First-principles data

Formula  Symmetry  Case  Functional  Remark  Result  expt.
titanium trisulphide (TiS₃)  P2₁/m  -  HSE06  -  a-axis lattice constant 5.004 angstrom; unit-cell parameter b 3.397 angstrom; length of lattice vector c 9.488 angstrom; angle β between lattice vectors a and c 96.64 deg  a = 4.968, b = 3.401, c = 8.81 Å (295 K, powder X-ray diffraction, on the paper's own axes)
orthorhombic chromium monoboride  -  -  LAK  in its own antiferromagnetic order  magnetic moment per atom 0.0 μ_B/atom  -
hexagonal magnesium diboride  -  -  r2SCAN+rVV10  -  stiffness matrix element C33 282 GPa; stiffness matrix element C44 76.9 GPa; stiffness matrix element C66 198 GPa  -
gillespite (BaFeSi₄O₁₀)  -  -  HSE06+D3  D3 may have made this false  a-axis lattice constant 7.510 angstrom; length of lattice vector c 16.019 angstrom  a = 7.516, c = 16.077 Å (gillespite)
rock-salt LaS  Fm-3m  -  r2SCAN  -  bulk modulus B 85 GPa  bulk modulus 89 GPa (powder, synchrotron X-ray diffraction in a diamond anvil cell)
antimony selenide iodide (SbSeI)  Pnma  -  vdW-DF-cx  -  a-axis lattice constant 8.621 angstrom; unit-cell parameter b 4.108 angstrom; length of lattice vector c 10.426 angstrom  a = 8.708, b = 4.131, c = 10.422 Å (on the paper's own axes)
B1 potassium hydride  -  -  PBEsol  -  atomic volume 22 Å3/atom  volume 23.15 Å³/atom (diffraction)
BaV₆O₁₁  P6₃/mmc  -  optB86b-vdW  -  magnetic moment per atom 0.1 μ_B/atom  -
chalcopyrite zinc germanium diphosphide  -  -  rVV10  without LO-TO splitting  highest optical phonon frequency at Γ 368 cm-1  highest zone-centre phonon 399 cm⁻¹ (optical phonon spectroscopy)
NdAlGe  I4₁md  -  PBE+D3  -  formation energy -0.7 eV/atom  -
Fe₄O₅  Cmcm  -  r2SCAN+D4  -  spin moment per Fe atom 3.65 μB; spin moment per O atom 0.34 μB  -
aluminium tribromide (AlBr₃)  P2₁/c  -  OFR2  -  atomic volume 32 Å3/atom  volume 34.16 Å³/atom (293 K, diffraction)
B33 HfPt  Cmcm  -  r2SCAN+rVV10  -  formation energy -1.2 eV/atom  formation enthalpy -226 kJ/mol (experimental value quoted from Gachon et al.)
rock-salt potassium iodide  -  lattice parameters and atomic positions from r2SCAN+rVV10  r2SCAN0  -  theoretical smallest direct band-gap energy Eg,dir 6.06 eV  band gap 6.17 eV
cubic perovskite strontium titanium trioxide  -  -  r2SCAN, harmonic  -  maximum phonon frequency at Γ with the non-analytical term correction 773 cm-1  -
Ni2In-type MnPtGa  -  -  r2SCAN  -  atomic volume 15 Å3/atom  volume 15.08 Å³/atom (diffraction)